First-principles data

We ran HSE06 hybrid DFT on a neutral F vacancy (site 2 of 2) in post-perovskite F3NaNi (30-atom cell) (remark: not the ground state) and found that its calculated widest gap near the Fermi level is 2.397 eV, its calculated gap between filled and empty levels is 2.397 eV, its net spin moment of the cell is 11 μB and its largest spin moment on one atom is 1.788 μB.

In the lab, Sb2SeTe2 (R-3m) shows a band gap of 0.34 eV (296 K, optical transmission). We ran GW (G0W0 from r²SCAN) on tetradymite-type Sb2SeTe2 (remark: doubtful) and found that its calculated widest gap near the Fermi level is 0.210 eV and its calculated gap between filled and empty levels is 0.210 eV.

In experiments on undoped Al2SiO5 (andalusite, Pnnm), the band gap is 9.2 eV (300 K, normal-incidence specular reflectance). When As substituting for Si in Al2SiO5 (Pnnm) (1 in 4) is calculated with TPSSh, the calculated widest gap near the Fermi level is 2.057 eV, the calculated gap between filled and empty levels is 1.503 eV, the net spin moment of the cell is 1 μB and the largest spin moment on one atom is 0.231 μB.

When Cd substituting for Hg (site 2 of 2) in MgHg2ZnS4 (P3m1) (25% Cd) is calculated with DD-r²SCANH, the calculated widest gap near the Fermi level is 1.820 eV and the calculated gap between filled and empty levels is 1.820 eV.

When O2Zr (phase not stated) is measured, the band gap is 5.8 eV (indirect). When polar orthorhombic O2Zr is calculated with DFT (PBEsol), the calculated widest gap near the Fermi level is 3.861 eV and the calculated gap between filled and empty levels is 3.861 eV.

We ran HSE06 hybrid DFT on neutral interstitial Cd in trigonal ordered Cd0.875Zn0.125S0.625Se0.375 (P3m1, #156) (48-atom cell) and found that its calculated widest gap near the Fermi level is 0.990 eV and its calculated gap between filled and empty levels is 0.562 eV.

When Si at the P position (site 2 of 2) in rhombohedral AsIn6NP4 (R3, #146) (1 in 8) is calculated with HSE06 hybrid DFT, the calculated widest gap near the Fermi level is 0.418 eV and the calculated gap between filled and empty levels is 0.000 eV.

When neutral interstitial Na in trigonal Na6OTe2 (P-3m1, #164) (27-atom cell) is calculated with HSE06 hybrid DFT, the calculated widest gap near the Fermi level is 1.955 eV and the calculated gap between filled and empty levels is 0.000 eV.